Simulation summary

When GaAlAs2 [P3m1, No. 156] is calculated with LDA, the volume is 22.3 Å^3/atom.
When SnNiCu2 [Pm, No. 6] (uniaxially strained by +1% along [100]) is calculated with PBE, the volume is 14.3 Å^3/atom. Experimentally, unstrained SnNiCu2 (Fm-3m) has a volume of 13.26 Å³/atom (diffraction).
We ran PET-MAD-S 1.6 (machine-learned potential) on TiHfSr2O6 [P4/mmm, No. 123] (pressure: 12 GPa) and found that its volume is 12.2 Å^3/atom.
We ran PBEsol on Cu2CaO4 [I4_1/a, No. 88] ((001) biaxial strain, ε = -4.5%) and found that its volume is 10.2 Å^3/atom.